DFT results

With PBEsol, we obtain for Li2CdZnF6 [R3] a volume of 11.1 Å³ per atom.
With PBE, we obtain for ordered Cd$_{0.5}$Hg$_{0.25}$Zn$_{0.25}$Te [P3m1] a volume of 34.7 Å³ per atom.
Calculations on V2WMoTe8 [Pmm2] (-0.75% biaxial strain in the (010) plane) with rev-vdW-DF2 yield a volume of 24.6 Å³ per atom.
Calculations on FeCo$_3$PtNi$_3$ [P4mm] with PBE yield a volume of 11.7 Å³ per atom.
With MACE-MPA-0+D3(BJ) (machine-learned potential), we obtain for CuSbPCl [P3m1] a volume of 19.6 Å³ per atom.
With PBE, we obtain for Mg$_2$SnTiO$_6$ [P4/mmm] a volume of 12.2 Å³ per atom.
With Stillinger-Weber (force field), we obtain for ordered Cd$_{0.75}$Zn$_{0.25}$Se [Cm] a volume of 26.4 Å³ per atom.
With PBE+U, we obtain for CsRbMn2O3 [Pnma] a volume of 24.4 Å³ per atom.
With Stillinger-Weber (force field), we obtain for Cd$_3$STe$_2$ [Cm] a volume of 30.7 Å³ per atom.
With LDA, we obtain for ordered SrBr$_{1.5}$I$_{0.5}$ [P-6m2] a volume of 45.4 Å³ per atom.
Calculations on L10 PtZn with MACE-MPA-0 (machine-learned potential) yield a volume of 14.6 Å³ per atom. When PtZn (P4/mmm) is measured, the volume is 14.40 Å³/atom (diffraction).
With r²SCAN, we obtain for ordered Ga$_{0.5}$Al$_{0.5}$N [P3m1] a volume of 10.9 Å³ per atom.
With RPBE, we obtain for Ni2GaAl [P4/mmm] a volume of 12.6 Å³ per atom.
Calculations on BiLaO$_3$ [R3c] with MACE-MPA-0 (machine-learned potential) yield a volume of 17.8 Å³ per atom.
With rSCAN, we obtain for zincblende aluminium phosphide (+2.4% biaxial strain in the (110) plane) a volume of 21.2 Å³ per atom.
With SevenNet-0 (machine-learned potential), we obtain for Pt$_3$Bi$_2$Se$_2$ [I2$_1$3] (+1% uniaxial strain along [110]) a volume of 23.1 Å³ per atom.
Calculations on Hg$_2$ZnS$_2$Se [P3m1] (-3% uniaxial strain along [1-100]) with r2SCAN+rVV10 yield a volume of 24.2 Å³ per atom.
With rigid-ion Morse (force field), we obtain for MgSiO$_3$ (magnesium metasilicate) [Cm] a volume of 10.1 Å³ per atom. Measurements on MgSiO3 (Pbca) find a volume of 10.42 Å³/atom (diffraction).
With PET-OMat-S+D3(BJ) (machine-learned potential), we obtain for α-quartz SiO2 [P3221] (+3% biaxial strain in the (0001) plane) a volume of 13.3 Å³ per atom. Measurements on unstrained SiO2 (P3221) find a volume of 12.56 Å³/atom (diffraction).
With optB88-vdW, we obtain for rocksalt titanium monocarbide [Fm-3m] a volume of 10.2 Å³ per atom. Measurements on TiC (Fm-3m) find a volume of 10.13 Å³/atom (diffraction).
Calculations on MgBi$_2$O$_6$ [P4$_2$/mnm] with PBE yield a volume of 13.3 Å³ per atom.
Calculations on TaZrGe2Si2 [C2] with PBE yield a volume of 16.4 Å³ per atom.
Calculations on Bi$_2$Se$_3$ (bismuth triselenide) [Pnma] (-3% biaxial strain in the (010) plane) with PBE+D3(BJ) yield a volume of 26.4 Å³ per atom. In experiments on unstrained Bi2Se3 (Pnma), the volume is 28.11 Å³/atom (diffraction).
Calculations on ordered AgAl$_{0.5}$Ga$_{0.5}$Se$_2$ [Aem2] with SevenNet-l3i5 (machine-learned potential) yield a volume of 25.9 Å³ per atom.
Calculations on ordered Sn$_3$PbS$_{0.5}$Se$_{2.5}$Te [Pm] with PET-OMat-S (machine-learned potential) yield a volume of 30.0 Å³ per atom.
Calculations on Ge2Ga2Te5 [P-3m1] with LDA yield a volume of 25.7 Å³ per atom.
With PBE+U, we obtain for LuEu$_2$Rh$_2$Si$_3$ [Cmcm] a volume of 21.3 Å³ per atom.
With PBE, we obtain for VMnNiSi [I-4m2] (at 16 GPa) a volume of 10.8 Å³ per atom.
Calculations on Ag8S [Immm] (started as Imm2) with MACE-MPA-0 (machine-learned potential) yield a volume of 20.1 Å³ per atom.
With PBE, we obtain for ZrVCl$_6$ [Fm-3m] (remark: not the ground state) a volume of 29.5 Å³ per atom.
With PBEsol, we obtain for CaCu5-type LaCo5 [P6/mmm] (+1% uniaxial strain along [1-100]) a volume of 13.9 Å³ per atom. Experiment gives unstrained LaCo5 (P6/mmm) a volume of 14.96 Å³/atom (diffraction).
With PET-MAD-S 1.6 (machine-learned potential), we obtain for Sn$_6$C$_5$Ge [R3] a volume of 17.8 Å³ per atom.